* NaS (P$\bar{6}$m2, no. 187): DFT (LDA) theoretical E$_{gap}$ 0.56 eV
* La$_{2}$AsSe (R$\bar{3}$m, no. 166): hybrid DFT (HSE06) theoretical E$_{gap}$ 0.00 eV
* ordered In$_{0.75}$Al$_{0.25}$As (I$\bar{4}$2m, no. 121): DD-RSH-CAM theoretical E$_{gap}$ 0.92 eV
* YCo$_{2}$Zn (R3m, no. 160): DFT (r2SCAN) theoretical E$_{gap}$ 0.00 eV
* ScAgCuSi (F-43m), on the lattice of ScAgCuAl: DFT (r2SCAN) theoretical E$_{gap}$ 0.00 eV
* ordered Ga$_{0.25}$Al$_{0.75}$N (R3m, no. 160), -2% biaxial strain in the (0001) plane: evGW@r2SCAN theoretical E$_{gap}$ 4.46 eV [lab value: Ga0.25Al0.75N (alloy, wurtzite, P63mc): band gap 5.25 eV (film, 300 K, deep-UV photoluminescence)]
* CuGa$_{3}$As$_{2}$Te$_{2}$ (P$\bar{4}$m2, no. 115), +1% biaxial strain in the (110) plane: DFT (LDA) theoretical E$_{gap}$ 0.00 eV
* ScCu$_{4}$Cd (F$\bar{4}$3m, no. 216), -2.4% biaxial strain in the (110) plane: hybrid DFT (HSE06) theoretical E$_{gap}$ 0.00 eV
* La$_{3}$GaO (Pm$\bar{3}$m, no. 221): DFT (LDA) theoretical E$_{gap}$ 0.00 eV
* BaCaZnBi$_{2}$ (Cmc2$_{1}$, no. 36): DFT (r2SCAN) theoretical E$_{gap}$ 0.31 eV
* CuInI4 (I-4): WC theoretical E$_{gap}$ 1.23 eV
* TeO$_{2}$ (Ima2, no. 46): hybrid DFT (HSE06) theoretical E$_{gap}$ 3.71 eV [lab value: TeO2 (α, P41212): optical gap 3.75 eV]
* ferroelectric LiNbO3 (R3c), +1% biaxial strain in the (11-20) plane: DFT (PBEsol) theoretical E$_{gap}$ 3.44 eV [lab value: unstrained LiNbO3 (R3c): band gap 4.0 eV (approximate)]
* AuLi$_{3}$ (Pm$\bar{3}$m, no. 221): HISS theoretical E$_{gap}$ 0.00 eV
* LaWF6 (Fm-3m): hybrid DFT (HSE06) theoretical E$_{gap}$ 0.00 eV
* Y2ScRh3Ni3In3 (Imm2), -0.5% biaxial strain in the (010) plane: hybrid DFT (HSE06) theoretical E$_{gap}$ 0.00 eV
* Zn$_{2}$Al (I4/mmm, no. 139): optB88-vdW theoretical E$_{gap}$ 0.00 eV
* Mg$_{3}$ZnO (Pm$\bar{3}$m, no. 221): LDA (VWN) theoretical E$_{gap}$ 0.00 eV
* Cu$_{2}$Zn$_{3}$ (R$\bar{3}$m, no. 166): HISS theoretical E$_{gap}$ 0.00 eV
* MgBe3Se4 (P-43m): evGW0@PBEsol theoretical E$_{gap}$ 3.85 eV
* Na$_{2}$TeBr$_{4}$I$_{2}$ (I4/m, no. 87): hybrid DFT (HSE06) theoretical E$_{gap}$ 2.04 eV
* Cu2CdSnS2Te2 (C2): r2SCANh theoretical E$_{gap}$ 0.79 eV
* WAlO$_{4}$ (C2/m, no. 12), +4.5% shear strain between [100] and [010]: hybrid DFT (HSE06) theoretical E$_{gap}$ 2.33 eV
* ordered ZnGe$_{0.5}$Si$_{0.5}$Sb$_{1.5}$P$_{0.5}$ (P1, no. 1), on the lattice of Zn2GeSiSb3As: hybrid DFT (HSE06) theoretical E$_{gap}$ 0.76 eV